Computed values

Crystal	Symmetry	Case	Method	Remark	Result	experiment
LiV3O4	C2/m	-	r2SCAN+U	-	maximum on-site magnetic moment 1.97 Bohr magnetons; saturation magnetic polarisation Js 0.00 T; energetic preference for ferromagnetism over the lowest-lying alternative ordering -251 meV per magnetic atom	-
Li2VBeH6	P-1	-	r²SCAN	-	maximum on-site magnetic moment 1.63 Bohr magnetons; saturation magnetic polarisation Js 0.00 T; energetic preference for ferromagnetism over the lowest-lying alternative ordering -396.4 meV per magnetic atom	-
CaNi4O8	#166	-	r2SCAN+U	-	computed Eg (Li-filled) 0.19 eV	-
NaLiCrO4	#74	-	r²SCAN	-	mean atomic volume 11.1 A^3/atom	-
Rb4LiFe2O8	#8	-	a learned potential, on a structure that the potential relaxed and DFT didn't	-	V_MLIP (MLIP-relaxed geometry, not DFT-relaxed) 17.26 A^3/atom; E_f (MLIP energy and geometry, not DFT-relaxed) -1.545 eV per atom; machine-learned force field energy above the hull of competing phases (MLFF-optimised geometry, not optimised by DFT) 32 meV per atom	-
LaY4N5	#166	-	r²SCAN	-	clamped-ion permittivity ε∞ computed with the r2SCAN functional 10.47	-
Li2MnH5	Cmcm	no spin	GGA-PBE	-	crystal density 2.31 g/cc; cohesive energy per atom 2.47 eV per atom; DOS at EF 0.86 per eV per atom	-
Ta4NbSi2B	#46	-	GGA-PBE	-	E_form -0.65 eV per atom	-
Mn6Co13Ga4Al9	R-3m	-	r²SCAN	the magnetic order is undecided	magnetic moment per atom 0.00 μB per atom	-
K2TlAc3Se6	#164	-	DD-r2SCANH with spin-orbit coupling	-	smallest vertical gap relative to the band gap Eg, both from DD-r2SCANH 0.33 eV	-
CmBO3	#36	-	HSE	-	computed minimum direct band gap 4.63 eV	-
LiCo4GaSe6	#173	-	r²SCAN	-	mean atomic volume 22.0 A^3/atom	-
HfSnO4	#30	-	HSE	-	mean atomic volume 12.1 A^3/atom	-
N-phase NaNbO3	-	-	r²SCAN	-	crystal density 4.55 g/cc; energy relative to the most stable decomposition products -51 meV per atom; cohesive energy per atom 5.95 eV per atom	NaNbO3 (natroniobite): density = 4.4 g/cm³ (natural mineral, specific gravity)
AgTaO3	#140	-	r²SCAN	-	E_form -2.23 eV per atom	-
LaY2GaO6	#4	-	r²SCAN	-	E_form -3.40 eV per atom	-
K2SrWO5	Fmm2	-	r²SCAN	-	crystal density 4.48 g/cc; cohesive energy per atom 5.30 eV per atom	-
Ca2C3	#43	-	HSE	-	computed minimum direct band gap 2.08 eV	-
MgCd2WO6	#146	-	DD-r2SCANH with spin-orbit coupling	-	computed band gap 4.97 eV	-
Mn2ZnPo4	#227	-	r²SCAN	-	mean atomic volume 30.3 A^3/atom	-
RbNiMoCl6	P2221	-	r2SCAN+U+rVV10	-	magnetic moment per atom 0.00 μB per atom	-
KV3Te3	#2	-	r²SCAN	-	E_form -0.71 eV per atom	-
Gd3Co4Zn2Si6	I4/mmm	-	r²SCAN	-	crystal density 7.16 g/cc; energy relative to the most stable decomposition products 14 meV per atom; cohesive energy per atom 4.76 eV per atom; DOS at EF 0.37 per eV per atom	-
Li2ZnSiSe4	#7	-	QSGW	-	computed band gap 5.05 eV	-
HfNI	Pmmn	-	HSE	-	computed band gap 2.63 eV	-
KMgP	#198	-	HSEsol	-	mean atomic volume 27.0 A^3/atom	-
Li2ZrWO6	#146	-	r²SCAN	-	incompressibility 120 GPa	-
Co	#194	transition: Curie	PBE force theorem, Monte Carlo	-	Curie temperature from the magnetic force theorem 1297 K	Co (phase not stated): Curie temperature = 1388 K (hcp at low temperature, fcc at high temperature)
CoMnF4	#6	-	r2SCAN+U	-	mean atomic volume 11.6 A^3/atom	-
SrBr2	#60	-	r²SCAN	-	mean atomic volume 38.0 A^3/atom	SrBr2 (P4/n): volume = 32.08 Å³/atom (diffraction)
SrZnGe	#194	-	r²SCAN	-	crystal density 5.11 g/cc; energy relative to the most stable decomposition products -97 meV per atom; cohesive energy per atom 3.01 eV per atom; DOS at EF 0.137 per eV per atom	-
KAuO2	#63	-	GGA-PBE	-	magnetic moment per atom 0.00 μB per atom	-